DFT results

At the DFT-LDA level, Hg substituting for In in wurtzite InN [P63mc] (1 in 18) shows a unit-cell parameter a of 3.504 Å, a lattice constant c of 5.689 Å, a mean distance between the dopant and its 4 nearest neighbours of 2.242 Å and a relative change in volume per atom of 0.475 %.
At the r2SCAN meta-GGA level, orthorhombic BaO₂ (barium peroxide) [Pnma] shows a unit-cell parameter a of 8.601 Å, a unit-cell parameter b of 5.367 Å and a lattice constant c of 4.331 Å.
According to DFT (PBEsol), BaSn3 [P63/mmc] has a unit-cell parameter a of 7.229 Å, a lattice constant c of 5.390 Å, a mass per unit volume of 6.718 g/cm^3, an average nearest-neighbor distance ⟨dNN⟩ of 3.210 Å and a minimum nearest-neighbour distance of 3.078 Å. Measurements on BaSn3 (P63/mmc) find a = 7.254, c = 5.5 Å (hexagonal Ni3Sn type, 300 K, X-ray diffraction).
At the DFT (PBE) level, rhombohedral antimony [R3̄m] shows a unit-cell parameter a of 4.375 Å, a lattice constant c of 11.57 Å, a mass per unit volume of 6.327 g/cm^3, an average nearest-neighbor distance ⟨dNN⟩ of 2.951 Å and an average distance between Sb and its 3 nearest neighbours of 2.951 Å. Experimentally, Sb (R-3m) has a = 4.299, c = 11.25 Å (trigonal, hexagonal axes) and a density of 6.69 g/cm³ (300 K).
At the r2SCAN meta-GGA level, orthorhombic YScIn₂N₄ [Pmm2] shows a unit-cell parameter a of 3.332 Å, a unit-cell parameter b of 4.723 Å and a lattice constant c of 6.549 Å.
At the DFT (PBEsol) level, an As dopant on a C site (As_C) (site 1 of 5) in trigonal SnSi₄C₅ [P3m1] (1/20 substitution) shows a unit-cell parameter a of 3.217 Å, a lattice constant c of 13.19 Å, a mean distance between the dopant and its 3 nearest neighbours of 2.264 Å and a relative change in volume per atom of 3.503 %.
According to DFT (PBEsol), orthorhombic In₄PAs₂Sb [Pmm2] has a unit-cell parameter a of 4.341 Å, a unit-cell parameter b of 8.717 Å, a lattice constant c of 6.127 Å, a mass per unit volume of 5.457 g/cm^3, an average nearest-neighbor distance ⟨dNN⟩ of 2.617 Å and an average distance between In and its 4 nearest neighbours of 2.663 Å.
According to DFT (PBEsol), an In dopant on a Ge site (In_Ge) in monoclinic Sn₂GeSiO₈ [P2] (1/4 substitution) has a unit-cell parameter a of 4.536 Å, a unit-cell parameter b of 5.508 Å, a lattice constant c of 4.970 Å, a mean distance between the dopant and its 6 nearest neighbours of 2.093 Å and a relative change in volume per atom of 2.414 %.